GeSb2Te4, nanosheet by GGA-PBEsol (remark: doubtful) → CBM depth below vacuum 3.9 eV
L12 AuCu3, under 12 GPa pressure by GGA-PBE → atomic volume 13 Å³/atom [measured: AuCu3 (Pm-3m) at ambient pressure: volume = 13.08 Å³/atom (diffraction)]
ordered W0.5Mo0.5SeTe (P3m1), under 0.5 GPa pressure by DFT-LDA → effective mass of electrons 0.45 m_e
sodium scandium niobium oxide (NaSc2NbO6) (P4mm) by GGA-PBE → effective mass of electrons 0.43 m_e
ordered ZnSn0.5Ge0.5N2 (Pc), ε_[001] = -0.75%, uniaxial by GGA-PBE (remark: doubtful: the differences between the cells may be largely numerical noise or rounding) → harmonic mean of the directional hole effective masses 0.274 m_e
LaSi2TaO8 (I-4m2) by GGA-PBE → ΔH_f -2.8 eV atom⁻¹
Fe3Si (Pm-3m) by GGA-PBEsol (remark: doubtful) → elastic tensor component C44 132.1 GPa, Voigt-Reuss-Hill Poisson ratio ν_VRH 0.357
copper aluminum chloride (CuAlCl4) (P2/m), ε_[100] = -2.4%, uniaxial by PBE+D4 (remark: doubtful) → harmonic mean of the directional hole effective masses 4.140 m_e
aluminum nitride (AlN) by revPBE+D3 → min. optical phonon freq. at Γ (imag. as negative) 236.6 cm^-1
ordered BaZr0.5Ti0.5O3 (P4/mmm), ε_[110] = -2%, uniaxial by MACE-MPA-0 (machine-learned potential) → strain energy 4.283 meV/atom, axial stress under uniaxial loading (tensile positive) -4.833 GPa
hafnium indium nitride (Hf5InN6) (C2/m) by MACE-MPA-0 (machine-learned potential) → ΔH_f -1.4 eV atom⁻¹
zinc bismuth aluminum sulfide (ZnBiAlS4) (I-4) by PW91 → calculated minimum direct band gap 1.904 eV
cobalt nitride (Co4N) (Pm-3m), FM by r2SCAN meta-GGA → average DOS within approximately ±0.4 eV of the Fermi level 0.872 states/eV per atom, spin polarization ratio near the Fermi energy -77.87 %, max. atomic spin moment m_s 2.073 μB [measured: Co4N (Pm-3m): ordered moment = 1.48 μB (film, for Co, 300 K, XMCD)]
PtSiCSn (P3m1), -0.75% biaxial strain in the (0001) plane by r2SCAN+rVV10 → calculated electronic band gap 0.0 eV
titanium tin oxide (TiSn3O8) (Immm) by DFT-LDA → effective mass of electrons 0.29 m_e
NaCl-type LaSb by PET-OMat-S (machine-learned potential) → atomic volume 35 Å³/atom [measured: volume = 34.35 Å³/atom (diffraction)]